{"compound": "Bi2 Fe1 O6 Ru1", "space_group": "R3, rhombohedral", "method": "DFT-PBE", "density of states within about 0.2 eV of the Fermi level [states/eV per atom]": 0.667, "spin polarisation near the Fermi level [%]": 39.97, "largest spin moment on one atom [μB]": 3.491}
{"compound": "Ag2 Al1 Cu1", "space_group": "Pmm2, orthorhombic", "method": "DFT-PBE", "formation energy [eV/atom]": 0.0}
{"compound": "O6 Pb1 Sr1 Ti2", "space_group": "P4mm, tetragonal", "system": "on the lattice of BaSrTi2O6", "method": "DFT-PBEsol", "remark": "doubtful", "mean electron effective mass [m_e]": 0.66}
{"compound": "S4 Sc2 Zn1", "space_group": "Fd-3m, cubic", "method": "DFT-PBEsol", "calculated smallest direct gap [eV]": 0.381, "experiment": "band gap 2.07 eV (powder, diffuse reflectance)"}
{"compound": "Ba2 Bi1 O6 Ta1", "space_group": "Pmm2, orthorhombic", "method": "DFT-PBEsol", "mean electronic relative permittivity": 4.838, "long-wavelength refractive index (mean over directions)": 2.200}
{"compound": "C1 Ge1 Si2", "space_group": "Pmm2, orthorhombic", "method": "rev-vdW-DF2", "formation energy [eV/atom]": 0.4}
{"compound": "4H-ZnS", "space_group": "P63mc", "system": "started as P63mc (form 2)", "method": "DFT-PBEsol", "calculated band gap [eV]": 2.1, "experiment": "band gap 3.85 eV (4H)"}
{"compound": "zirconium orthogermanate", "space_group": "I-4m2, tetragonal", "method": "DFT (r2SCAN)", "remark": "doubtful", "hole mass (harmonic mean over directions) [m_e]": 5.138}